Simulation summary

[DFT-HSE06] trigonal RuW3C2N2 (P3m1): formation energy per atom = 0.09 eV atom⁻¹
[PET-OMat-S (machine-learned potential)] tetragonal Ag2CuInS4 (I-42m): formation energy per atom = -0.23 eV atom⁻¹
[DFT (LDA)] CuCoPtPd (Pmmm) (remark: doubtful: it includes the strain energy of another functional's geometry): formation energy per atom = 0.03 eV atom⁻¹
[PET-OMat-S (machine-learned potential)] monoclinic Ir4Rh2NiAl7 (C2/m): formation energy per atom = -0.94 eV atom⁻¹
[DFT (LDA)] K3Zn2F7 (I4/mmm): formation energy per atom = -2.95 eV atom⁻¹
[MS0] tetragonal CsNa2AgO2 (I4/mmm): formation energy per atom = -1.06 eV atom⁻¹
[DFT (LDA)] monoclinic SbOI3 (C2/m) (remark: doubtful: it includes the strain energy of another functional's geometry): formation energy per atom = -0.67 eV atom⁻¹
[vdW-DF] monoclinic ScGaAl2N4 (C2/m) (remark: doubtful: it includes the strain energy of another functional's geometry): formation energy per atom = -1.21 eV atom⁻¹
[r²SCAN+D3(BJ)] monoclinic C8H6Se2 (P21/c): formation energy per atom = 0.10 eV atom⁻¹
[rVV10] monoclinic ScSbSe3 (P21/m): formation energy per atom = -0.95 eV atom⁻¹
[vdW-DF-cx] orthorhombic LaPt4Si (Cmmm): formation energy per atom = -0.91 eV atom⁻¹
[PET-MAD-S 1.6 (machine-learned potential)] monoclinic Li2ZnSiS2Te2 (C2): formation energy per atom = -0.89 eV atom⁻¹
[BLYP] monoclinic La2AgP2O (C2/m) (remark: doubtful: it includes the strain energy of another functional's geometry): formation energy per atom = -1.65 eV atom⁻¹
[DFT-PBEsol] tetragonal MgCdZn2S4 (I-42m): formation energy per atom = -0.90 eV atom⁻¹
[r²SCAN-L] rhombohedral BeMg6Te7 (R3): formation energy per atom = -0.91 eV atom⁻¹
[rSCAN] anatase-type SnO2 (I41/amd): formation energy per atom = -1.89 eV atom⁻¹; vs measured: SnO2 (rutile, P42/mnm): formation enthalpy = -138.8 kcal/mol
[DFT-HSE06] orthorhombic TlF (Pbcm) (remark: doubtful: it includes the strain energy of another functional's geometry): formation energy per atom = -1.74 eV atom⁻¹; vs measured: formation enthalpy = -325 kJ/mol, or -1.68 eV/atom (298 K)
[DFT-r2SCAN] cubic Rb3RhH6 (Fm-3m): formation energy per atom = -0.40 eV atom⁻¹
[rVV10] CoPdGeSi3 (R3m) (remark: doubtful: it includes the strain energy of another functional's geometry): formation energy per atom = -0.16 eV atom⁻¹
[DFT-r2SCAN] orthorhombic Bi2PbO5 (Cmc21): formation energy per atom = -1.15 eV atom⁻¹
[DFT-PBEsol] monoclinic K2PbSnGeTe4 (Cm): formation energy per atom = -0.51 eV atom⁻¹
[DFT-PBEsol] Ba2SrAl2SnSe9 (P-3m1): formation energy per atom = -0.98 eV atom⁻¹
[DFT-HSE06] Cu2HfTe3 (C2/m): formation energy per atom = -0.64 eV atom⁻¹
[rVV10] C22H32O4 (P-1): formation energy per atom = -0.21 eV atom⁻¹
[PET-OMat-S (machine-learned potential)] trigonal Mg3ZnSeTe3 (P3m1): formation energy per atom = -0.85 eV atom⁻¹
[MS2] tetragonal Ba2SrSn2O7 (I4/mmm) (remark: doubtful: it includes the strain energy of another functional's geometry): formation energy per atom = -2.54 eV atom⁻¹
[DFT-PBEsol] monoclinic MnPt2Pd8 (C2/m), FM spin arrangement: formation energy per atom = -0.09 eV atom⁻¹
[DFT-PBEsol] rhombohedral Cd5Mg2Se7 (R3m): formation energy per atom = -0.74 eV atom⁻¹
[LAK] rhombohedral PbTiO3 (R-3c) (remark: doubtful: it includes the strain energy of another functional's geometry): formation energy per atom = -2.65 eV atom⁻¹; vs measured: PbTiO3 (P4mm): formation enthalpy = -1191 kJ/mol (single crystal, 298 K, Knudsen effusion mass spectrometry with DSC heat capacities)
[PET-OMAD-S (machine-learned potential)] monoclinic Sr2Mg2SiGe (P21/m): formation energy per atom = -0.50 eV atom⁻¹
[r²SCAN+D3(BJ)] triclinic HfZr2PtSe8 (P1): formation energy per atom = -1.24 eV atom⁻¹
[N12] tetragonal IrNi3Cu3 (I4mm) (remark: doubtful: it includes the strain energy of another functional's geometry): formation energy per atom = 0.09 eV atom⁻¹